Within WC, rhombohedral Mg₇Se₆Te in R3m is found to have an average electron effective mass of 0.19 m0.
Within DFT-PBEsol, monoclinic SnTi₃O₈ in P2 (ε_[100] = +1.5%, uniaxial) is found to have an average electron effective mass of 1.55 m0.
orthorhombic GaMg₂SbN₄ in Pmn2₁ was studied in DFT-PBEsol, where its average electron effective mass equals 0.17 m0.
Within DFT-r2SCAN, orthorhombic Hg₂MgS₂Se in Cmc2₁ is found to have an average electron effective mass of 0.12 m0.
rhombohedral barium metasilicate in R3̄m (+0.75% (0001) biaxial strain) was studied in TM, where its average electron effective mass equals 0.41 m0.
SrTaCl7 in P21/m was studied in DFT-r2SCAN (remark: doubtful), where its average electron effective mass equals 2.41 m0.
trigonal NiMnSe₂O₈ in P3̄m1 was studied in DFT-r2SCAN (remark: not the ground state; doubtful), where its average electron effective mass equals 2.88 m0.
Bi2S3 in P21/m was studied in DFT-PBEsol (remark: doubtful), where its average electron effective mass equals 0.29 m0. As measured, Bi2S3 (Pnma) has an electron mass of 0.76 m_e (polycrystal, 3.4e+19 carriers per cm³, 295 K).
monoclinic C₁₈H₈N₄O₂ in C2/m (uniaxial [100] strain of +2%, laterally clamped) was studied in r²SCAN+D3(BJ)-ATM (remark: doubtful), where its average electron effective mass equals 1.49 m0.
Within r²SCAN+SOC, rhombohedral BiCsSSe in R3m (-1.6% (0001) biaxial strain) is found to have an average electron effective mass of 0.25 m0.
Within DFT-PBEsol, orthorhombic Bi₂GeO₅ in Cmc2₁ (uniaxial [010] strain of -3.6%, laterally clamped) is found to have an average electron effective mass of 0.47 m0.
Within r²SCAN+D3(BJ), triclinic C₁₂H₁₀Cl₂CdN₂O₄ in P1̄ (remark: doubtful) is found to have an average electron effective mass of 5.84 m0.
Within r²SCAN+D3(BJ), orthorhombic AlGaSe₃ in Cmc2₁ (+1.2% (010) biaxial strain) is found to have an average electron effective mass of 0.41 m0.
Within SOGGA11, tetragonal Ba₄Ge₃O₁₀ in I4/mmm is found to have an average electron effective mass of 0.35 m0.
Within DFT-PBEsol, rhombohedral Mg₄HgSe₂Te₃ in R3m is found to have an average electron effective mass of 0.11 m0.
Within DFT-PBEsol, rhombohedral Rh₃CoSb₄S₄ in R3 (remark: doubtful) is found to have an average electron effective mass of 0.51 m0.
hexagonal VKSe₂ in P6₃/mmc was studied in SG4, where its average electron effective mass equals 0.99 m0.
triclinic BiAs₇O₁₂ in P1 was studied in optPBE-vdW, where its average electron effective mass equals 1.11 m0.
CaC2 in I4/mmm (-2.4% biaxial strain in the (110) plane) was studied in DFT-PBEsol (remark: doubtful), where its average electron effective mass equals 0.40 m0.
Within rev-vdW-DF2, orthorhombic tin monophosphide in Cmc2₁ (remark: doubtful) is found to have an average electron effective mass of 0.11 m0.
triclinic C₁₀H₁₀O₄S₂ in P1̄ (P = 6 GPa) was studied in rVV10 (remark: doubtful), where its average electron effective mass equals 1.91 m0.
triclinic GaCsBr₆ in P1 was studied in DFT-PBEsol (remark: doubtful), where its average electron effective mass equals 1.84 m0.
Sb7O5F11 in C2 (at 2.5 GPa) was studied in DFT-r2SCAN (remark: doubtful), where its average electron effective mass equals 1.64 m0.
rhombohedral C₄Cl₃CoO₄Ge in R3 (using the C₄Cl₃CoO₄Sn cell parameters) was studied in LDA+U, where its average electron effective mass equals 3.66 m0.
Within DFT-r2SCAN, tetragonal TiMgLi₂S₄ in I4̄ is found to have an average electron effective mass of 2.81 m0.
Within PBEsol+SOC, rhombohedral CuGdF₆ in R3̄m (using the LaCuF₆ cell parameters) (remark: doubtful) is found to have an average electron effective mass of 1.08 m0.
monoclinic TlAuCl₄ in C2/m (using the AuTlBr₄ cell parameters) was studied in r²SCAN+rVV10 (remark: doubtful), where its average electron effective mass equals 1.39 m0.
Mg5TeSe4 in Immm was studied in DFT-r2SCAN (remark: doubtful), where its average electron effective mass equals 0.30 m0.
monoclinic C₈H₁₈As₂O₄ in C2/m was studied in rVV10, where its average electron effective mass equals 4.22 m0.
monoclinic Bi₂AgS₃F in P2₁/m was studied in PBEsol+D3, where its average electron effective mass equals 0.35 m0.
orthorhombic scandium orthoniobate in Cmmm (uniaxial [100] strain of +1.6%, laterally clamped) was studied in DFT-r2SCAN, where its average electron effective mass equals 0.85 m0.
tetragonal GaAlLi₂Se₄ in I4̄ was studied in DFT-r2SCAN, where its average electron effective mass equals 0.31 m0.